Q: What does r2SCAN+D3(BJ)-ATM+SOC give for rhombohedral ordered Mo1.5W1.5Si (space group R-3) (2 + 2 superlattice)?
A: The N(E) within ~0.4 eV of EF is 0.431 states/eV per atom.

Task: estimate the HSE06 result for rhombohedral mercury strontium bismuth arsenide (Hg4SrBiAs) (space group R3m) (1 + 1 superlattice).
Answer: N(E) within ~0.4 eV of EF 0.284 states/eV per atom

Task: estimate the PBEsol result for orthorhombic Mo-Ni compound MoNi (space group Pmma).
Answer: N(E) within ~0.4 eV of EF 0.855 states/eV per atom and ω_max(Γ) of the simulation cell 258.5 cm-1

Q: What does PBEsol give for orthorhombic CaCoAuSiGe (space group Imm2) (1 + 1 superlattice)?
A: The N(E) within ~0.4 eV of EF is 0.580 states/eV per atom, the spin polarization ratio near the Fermi energy is -15.98 %, the polycrystalline shear modulus in the Voigt-Reuss-Hill approximation is 49.90 GPa, the VRH-averaged elastic modulus E is 129.0 GPa, the ω_max(Γ) of the simulation cell is 366.2 cm-1 and the maximum spin magnetic moment on a single atom is 1.018 μ_B.

As measured, Ni0.5Pt0.5 (alloy, Fm-3m) has an ordered moment of 0.28 μB (for Ni, magnetic diffuse neutron scattering).
Q: What does LDA give for L10 NiPt (space group P4/mmm)?
A: The N(E) within ~0.4 eV of EF is 1.726 states/eV per atom, the spin polarization ratio near the Fermi energy is -16.76 % and the maximum spin magnetic moment on a single atom is 0.404 μ_B.

Task: estimate the r2SCAN result for tetragonal Y-Sc-Au-Cd compound YScAu2Cd2 (space group P4/mmm) (3 + 3 superlattice).
Answer: N(E) within ~0.4 eV of EF 0.449 states/eV per atom

Q: What does PBEsol give for tetragonal Rh-Au-In compound RhAuIn4 (space group P4/mmm)?
A: The N(E) within ~0.4 eV of EF is 0.427 states/eV per atom, the polycrystalline shear modulus in the Voigt-Reuss-Hill approximation is 26.39 GPa, the VRH-averaged elastic modulus E is 72.23 GPa, the C11 is 122.6 GPa, the C12 is 81.63 GPa and the C13 is 73.66 GPa.

Q: What does LDA+SOC give for TaNbS4 (space group P-3m1) (1 + 1 superlattice)?
A: The N(E) within ~0.4 eV of EF is 0.507 states/eV per atom.

Q: What does PBEsol give for trigonal Pt-In compound Pt2In3 (space group P-3m1)?
A: The N(E) within ~0.4 eV of EF is 0.248 states/eV per atom.

Q: What does HSE12s+SOC give for rhombohedral ordered Cd0.5Hg0.5Se0.5S0.5 (space group R3m) (1 + 1 superlattice)?
A: The N(E) within ~0.4 eV of EF is 0.257 states/eV per atom.

Q: What does HSE06 give for tetragonal Hf-Zn-Sn compound Hf4ZnSn (space group P4/nmm) (2 + 2 superlattice)?
A: The N(E) within ~0.4 eV of EF is 0.467 states/eV per atom.

Task: estimate the r2SCAN result for CrFeCoRu (space group Pmm2) (4 + 4 superlattice) (remark: doubtful).
Answer: N(E) within ~0.4 eV of EF 0.844 states/eV per atom, spin polarization ratio near the Fermi energy -41.82 % and maximum spin magnetic moment on a single atom 3.011 μ_B

Q: What does r2SCAN give for BaPtInGe2 (space group I4mm)?
A: The N(E) within ~0.4 eV of EF is 0.335 states/eV per atom.

Q: What does PBEsol give for HfCo4Zn (space group F-43m)?
A: The N(E) within ~0.4 eV of EF is 1.236 states/eV per atom, the spin polarization ratio near the Fermi energy is -43.04 %, the polycrystalline shear modulus in the Voigt-Reuss-Hill approximation is 77.63 GPa, the VRH-averaged elastic modulus E is 206.5 GPa, the C11 is 288.8 GPa and the C12 is 159.4 GPa.

Task: estimate the r2SCAN result for orthorhombic Co2PtPdCuSi (space group Pmm2) (3 + 3 superlattice).
Answer: N(E) within ~0.4 eV of EF 0.575 states/eV per atom, spin polarization ratio near the Fermi energy -44.95 % and maximum spin magnetic moment on a single atom 2.069 μ_B

Task: estimate the TPSS result for ZrNbFe (space group P4/mmm) (1 + 1 superlattice).
Answer: N(E) within ~0.4 eV of EF 0.862 states/eV per atom, spin polarization ratio near the Fermi energy 2.81 % and maximum spin magnetic moment on a single atom 1.522 μ_B

Task: estimate the HSE06 result for triclinic ordered Hf1.5Zr1.5Pt2Ni (space group P-1) (2 + 2 superlattice).
Answer: N(E) within ~0.4 eV of EF 0.517 states/eV per atom

Task: estimate the GAM result for rhombohedral Ga2GeTe (space group R-3m).
Answer: N(E) within ~0.4 eV of EF 0.475 states/eV per atom

Task: estimate the PBEsol result for MAX-phase V2GaC.
Answer: N(E) within ~0.4 eV of EF 0.563 states/eV per atom

Task: estimate the WC result for SrMg2InO (space group P4/mmm).
Answer: N(E) within ~0.4 eV of EF 0.363 states/eV per atom

Q: What does BEEF-vdW give for monoclinic ordered TaPtSi0.25Ge0.75 (space group Pm)?
A: The N(E) within ~0.4 eV of EF is 0.496 states/eV per atom.

Task: estimate the LDA result for tetragonal Ta-Co compound TaCo3 (space group I4/mmm).
Answer: N(E) within ~0.4 eV of EF 1.295 states/eV per atom

Task: estimate the HSE06 result for trigonal zirconium niobium carbide (ZrNbC) (space group P-3m1) (2 + 2 superlattice).
Answer: N(E) within ~0.4 eV of EF 0.458 states/eV per atom

Q: What does r2SCAN give for orthorhombic Ba-Ag-Au-In compound Ba2AgAuIn (space group Pmmn) (2 + 2 superlattice)?
A: The N(E) within ~0.4 eV of EF is 0.581 states/eV per atom.

Task: estimate the r2SCAN result for tetragonal magnesium tin selenide (MgSnSe2) (space group P4/mmm) (1 + 1 superlattice).
Answer: N(E) within ~0.4 eV of EF 0.061 states/eV per atom

Q: What does WC give for MoPdPt (space group Cmmm) (1 + 1 superlattice)?
A: The N(E) within ~0.4 eV of EF is 0.768 states/eV per atom.

Q: What does HSE06 give for monoclinic SrMgNiPdSi2 (space group P2/m) (1 + 1 superlattice)?
A: The N(E) within ~0.4 eV of EF is 0.318 states/eV per atom.

Q: What does LDA+SOC give for rhombohedral Sc-Os-Ru-Co compound Sc4Os3Ru3Co2 (space group R-3m) (1 + 1 superlattice)?
A: The N(E) within ~0.4 eV of EF is 1.076 states/eV per atom, the maximum spin magnetic moment on a single atom is 0.217 μ_B and the highest atom-resolved orbital moment mL in absolute value is 0.020 μ_B.

Task: estimate the r2SCAN+rVV10 result for HfV2MoN2 (space group Imm2).
Answer: N(E) within ~0.4 eV of EF 0.588 states/eV per atom

Task: estimate the HSE06 result for WC-type MoN (space group P-6m2).
Answer: N(E) within ~0.4 eV of EF 0.446 states/eV per atom

Q: What does r2SCAN give for orthorhombic hafnium vanadium nickel germanide (HfVNi2Ge2) (space group Pmm2) (1 + 1 superlattice)?
A: The N(E) within ~0.4 eV of EF is 0.715 states/eV per atom, the spin polarization ratio near the Fermi energy is 25.95 % and the maximum spin magnetic moment on a single atom is 1.905 μ_B.

Task: estimate the mBEEF result for tetragonal Co-Au-Cu-In compound CoAuCuIn (space group P42/mmc) (remark: not the ground state; doubtful).
Answer: N(E) within ~0.4 eV of EF 0.719 states/eV per atom